## tetragonal Ta4Rh5(100) slab [I4/mmm], 4.2 Å film
DFT (PBEsol) results
specific surface energy: 3.09 J/m2

## tetragonal Sc2PdAg [P4/mmm]
r2SCAN+D3(BJ)-ATM results
E_f: -0.60 eV per atom

## trigonal Ti2Co4Al3 [P-3m1], Sn_Al (14-fold site), 1 in 12
DFT (PBEsol) results
remark: doubtful: the average over energy may be far from the value at the Fermi level itself, and can even change the other way
spin polarization around the Fermi energy: 14.41 %

## tetragonal AgHg2BSe4(100) slab [I-4], 8.6 Å film
HSE06 hybrid DFT results
theoretical band gap Eg: 1.39 eV

## tetragonal Ir3ZnGa2 [P4/mmm]
DFT (PBEsol) results
lowest zone-center optical phonon frequency (negative if imaginary): 64.09 cm⁻¹

## hexagonal MnFe6Ga [P-6m2], Va_Fe (q = 0) (site 2 of 2), 24-atom cell
r2SCAN meta-GGA results
mean outward relaxation of the nearest neighbours around the defect: -0.032 Å
max. displacement of host atoms: 0.486 Å

## PtSeTe [P3m1], neutral Te vacancy (site 4 of 4), 36-atom cell, from the pure elements
PET-OMat-S (machine-learned potential) results
remark: doubtful: it includes the strain energy of another functional's geometry
E_form: 1.30 eV

## monoclinic Pt2Pd2Ni5(001) slab [C2/m], 11.0 Å film
r2SCAN meta-GGA results
magnetization M: 0.64 μ_B/atom

## powellite (CaMoO4), Lu_Mo, 25% Lu
WC results
theoretical maximum gap around the Fermi energy: 2.570 eV
theoretical electronic gap between occupied and empty levels: 0.134 eV
expt.: undoped CaMoO4 (tetragonal scheelite, I41/a): band gap 4.5 eV (single crystal, optical absorption)

## AgTl2I3 [R-3], Br substituting for I (1-fold site), 1 in 18
DFT-LDA results
remark: doubtful: it includes the strain energy of another functional's geometry
substitutional energy: -0.25 eV

## trigonal Ta6NbVC4 [P3m1], Cr_V, 1 in 4
HSE06 hybrid DFT results
remark: doubtful: the moment doesn't fit the electron count, so bands are partly filled on this k-mesh
theoretical electronic gap between occupied and empty levels: 0.000 eV
net spin magnetization integrated over the cell: 1.5 μB
maximum site-projected spin moment: 2.374 μB

## rhombohedral Sc2BiS(11-20) slab [R-3m], 3.8 Å film
HLE17 results
electron work function: 4.42 eV

## ZrS2Br2, sheet
DFT (PBEsol) results
electron affinity χ: 4.59 eV

## MgCd3Te4 [Pm-3m]
r2SCAN meta-GGA results
E_f: -0.53 eV per atom

## Ge4SSe3 [P21], I substituting for Se (site 1 of 3), 1 in 12
rVV10 results
substitutional energy: 0.55 eV

## hexagonal UPdGa [P-62m]
DFT (PBEsol) results
cell length a: 6.763 Å
c: 4.193 Å
mass density: 12.42 g/cc
mean nearest-neighbour distance: 2.727 Å
smallest interatomic separation: 2.640 Å

## MgRh2 [P63/mmc]
DFT (PBEsol) results
lowest zone-center optical phonon frequency (negative if imaginary): 64.79 cm⁻¹

## trigonal InZnVF6(11-20) slab [P312], 10.7 Å film
PET-OMat-S (machine-learned potential) results
specific surface energy: 0.39 J/m2

## tetragonal In5Al2As7 [I-4m2], Ti_In (site 3 of 3), 1 in 10
r2SCAN meta-GGA results
cell length a: 4.206 Å
c: 42.02 Å
average nearest-neighbor distance at the 4-coordinate dopant site: 2.543 Å
lattice volume change on a per-atom basis: -0.709 %

## monoclinic Mg7YZn5 [Cm], Va_Mg (q = 0) (next to 6 Mg, 2 Y and 4 Zn), 26-atom cell
r2SCAN meta-GGA results
density of states N(E) averaged over approximately EF ± 0.4 eV: 0.369 states/eV per atom

## tetragonal RbAlO2(110) slab [I-42d], 11.9 Å film
HSE06 hybrid DFT results
VBM depth below vacuum: 5.57 eV

## orthorhombic H2MnOCl2(100) slab [Pnma], 8.9 Å film
r2SCAN meta-GGA results
VBM depth below vacuum: 5.95 eV

## orthorhombic MgNiIn(010) slab [Pnma], 10.7 Å film
HSE06 hybrid DFT results
density of states N(E) averaged over approximately EF ± 0.2 eV: 0.394 states/eV per atom

## tetragonal BaSrLa2Co4O10 [I4/mmm]
DFT (PBEsol) results
remark: doubtful
mixing enthalpy with respect to P4/mmm BaLaCo2O5 and P4/mmm SrLaCo2O5: 2.052 meV atom⁻¹